DFT results

Crystal, Space group, System, Method, Remark, me* [m_e], observed
Sn2Ge2SSe3, Pm, 2 + 2 superlattice, rev-vdW-DF2, -, 0.32, -
ZnO, -, -, PBEsol+D3(BJ), -, 0.12, electron mass 0.3 m_e
Sn2ZrHfS6Se2, No. 156, "superlattice, 1/1 stacking", PBE+D3(BJ), -, 0.56, -
rock-salt AgCl, -, -, DFT-LDA, -, 0.25, electron mass 0.3988 m_e (cyclotron resonance)
layered hexagonal ScN, -, -, LDA (VWN), doubtful: the gap is so narrow that the bands may be inverted, 0.33, -
CdZnTe2, No. 156, "superlattice, 4/4 stacking", GLLB-SC, -, 0.08, -
K2ClBr, R-3m, -, PBEsol+D3(BJ), -, 0.39, -
ScLiS2, No. 187, -, GGA-PBE, doubtful, 0.98, -
SnHfSrBaO6, No. 166, "superlattice, 2/2 stacking", GGA-PBE, -, 0.36, -
SnZrS3Te, No. 3, "superlattice, 2/2 stacking", r²SCAN, -, 0.64, -
GaAlPAs, No. 25, "superlattice, 3/3 stacking", DFT-LDA, -, 0.30, -
Pb2SSe, No. 31, -, rVV10, doubtful, 0.14, -
Al3P2As, No. 8, -, PBEsol+D3, doubtful, 0.32, -
cristobalite-like GeSe2, No. 122, -, GGA-PBEsol, -, 0.54, -
Cs2IBr, P4/mmm, 1 + 1 superlattice, PBE+D3(BJ), -, 0.29, -
InAlP2, Pmc21, -, GGA-PBEsol, -, 0.30, -